According to r²SCAN, TaNbP2 (P-6m2) (at 16 GPa) (remark: without LO-TO splitting) has a highest zone-center phonon frequency of 440 cm-1.
At the PET-OMat-S+D3(BJ) (machine-learned potential) level, ordered MgSn0.5Si0.5N2 (I-4) (remark: without LO-TO splitting) shows a highest zone-center phonon frequency of 769 cm-1.
At the GFN1-xTB (tight binding) level, ordered AlP0.5As0.25Sb0.25 (Pmm2) (-2% uniaxial strain along [010]) (remark: without LO-TO splitting) shows a highest zone-center phonon frequency of 422 cm-1.
At the MACE-MPA-0 (machine-learned potential) level, Sn2PbSi5 (Cm) (remark: without LO-TO splitting) shows a highest zone-center phonon frequency of 378 cm-1.
According to PBEsol, ordered In0.5Al0.5N (P3m1) (+2% biaxial strain in the (11-20) plane) (remark: without LO-TO splitting) has a highest zone-center phonon frequency of 673 cm-1.
According to rev-vdW-DF2, zinc metastannate (R3m) (+1.2% biaxial strain in the (0001) plane) (remark: without LO-TO splitting) has a highest zone-center phonon frequency of 555 cm-1.
At the rev-vdW-DF2 level, 1T-tantalum diselenide (-2.25% biaxial strain in the (0001) plane) (remark: without LO-TO splitting) shows a highest zone-center phonon frequency of 268 cm-1.
When unstrained In0.5Ga0.5P (alloy, F-43m) is measured, the highest zone-centre phonon is 372 cm⁻¹ (infrared transmission). According to PET-OMAD-S+D3(BJ) (machine-learned potential), ordered In0.5Ga0.5P (P-4m2) (on the lattice of InGaAs2) (remark: without LO-TO splitting) has a highest zone-center phonon frequency of 299 cm-1.
At the PBE level, ordered Sn0.5Ge0.5 (Fmmm) (remark: without LO-TO splitting) shows a highest zone-center phonon frequency of 192 cm-1.
At the revPBE level, Na2LiBiO4 (P-6m2) (remark: without LO-TO splitting) shows a highest zone-center phonon frequency of 495 cm-1.
At the PET-MAD-S 1.6 (machine-learned potential) level, B2 RuTa (remark: without LO-TO splitting) shows a highest zone-center phonon frequency of 168 cm-1.
In the lab, MoSi2 (I4/mmm) shows a highest zone-centre phonon of 440 cm⁻¹ (Raman scattering). According to LDA, β-molybdenum disilicide (P6222) (remark: without LO-TO splitting) has a highest zone-center phonon frequency of 422 cm-1.